compound & space group & case & experiment & method & result \\
\hline
CaCd$_2$Sb$_2$ & No. 164 & - & - & PBEsol+D3(BJ) & lowest ω$_{opt}$(Γ) (< 0 if imaginary) 49.70 cm-1 \\
silica & No. 141 & - & - & non-SCC DFTB (tight binding) & lowest ω$_{opt}$(Γ) (< 0 if imaginary) 389.7 cm-1 \\
TiVCN & No. 123 & with the lattice vectors of TiNbCN & - & PET-MAD-S 1.6 (machine-learned potential) & lowest ω$_{opt}$(Γ) (< 0 if imaginary) 127.7 cm-1 \\
ordered W$_{0.5}$Mo$_{0.5}$ & No. 67 & pressurized to 3 GPa & - & vdW-DF-cx & lowest ω$_{opt}$(Γ) (< 0 if imaginary) 107.4 cm-1 \\
B$_6$N$_5$P & No. 146 & - & - & GFN1-xTB (tight binding) & lowest ω$_{opt}$(Γ) (< 0 if imaginary) 364.9 cm-1 \\
calcite (calcium carbonate) & - & pressurized to 6 GPa & CaCO3 (R-3c) at ambient pressure: electronic permittivity = 2.17 (along c, infrared reflectance), refractive index = 1.63 (powder, filler pigment); CaCO3 (calcite, R-3c) at ambient pressure: size of the birefringence = 0.17 (at 589 nm) & PBEsol & lowest ω$_{opt}$(Γ) (< 0 if imaginary) 45.23 cm-1; mean clamped-ion dielectric constant 2.877; polarization-averaged long-wavelength refractive index 1.696; birefringence (n$_e$ − n$_o$) -0.204 \\
CrMn$_3$Ge$_4$ & No. 146 & - & - & PET-OMat-S (machine-learned potential) & lowest ω$_{opt}$(Γ) (< 0 if imaginary) 127.9 cm-1 \\
AuCu$_2$ & No. 164 & uniaxial [0001] strain of -2% & - & PET-OMAD-S (machine-learned potential) & lowest ω$_{opt}$(Γ) (< 0 if imaginary) 82.47 cm-1 \\
ordered Hf$_{0.375}$Ti$_{0.625}$N & No. 10 & - & - & PET-OMat-S (machine-learned potential) & lowest ω$_{opt}$(Γ) (< 0 if imaginary) 92.46 cm-1 \\
ordered InP$_{0.5}$As$_{0.5}$ & No. 115 & -1.2% biaxial strain parallel to (001) & - & PBE+D3 & lowest ω$_{opt}$(Γ) (< 0 if imaginary) 60.50 cm-1 \\
CsLiMoS$_4$ & No. 216 & - & - & PET-MAD-S 1.6 (machine-learned potential) & lowest ω$_{opt}$(Γ) (< 0 if imaginary) -60.92 cm-1 \\
magnesium oxide & No. 225 & +1.5% biaxial strain parallel to (111) & unstrained MgO (Fm-3m): refractive index = 1.736 (visible spectrum); unstrained MgO (cubic, Fm-3m): electronic permittivity = 2.964 & LDA & lowest ω$_{opt}$(Γ) (< 0 if imaginary) 383.9 cm-1; mean clamped-ion dielectric constant 3.217; polarization-averaged long-wavelength refractive index 1.794; birefringence (n$_e$ − n$_o$) -0.009 \\
yuanjiangite (AuSn) & - & -4.5% biaxial strain parallel to (11-20) & - & PET-MAD-S 1.6 (machine-learned potential) & lowest ω$_{opt}$(Γ) (< 0 if imaginary) 42.72 cm-1 \\
Ti$_3$AlSi & No. 221 & - & - & MACE-MPA-0 (machine-learned potential) & lowest ω$_{opt}$(Γ) (< 0 if imaginary) -145.5 cm-1 \\
magnesium silicon nitride & No. 156 & - & - & PET-OMat-S (machine-learned potential) & lowest ω$_{opt}$(Γ) (< 0 if imaginary) 207.1 cm-1 \\
Al$_3$SbAs$_2$ & No. 44 & - & - & revPBE & lowest ω$_{opt}$(Γ) (< 0 if imaginary) 78.41 cm-1 \\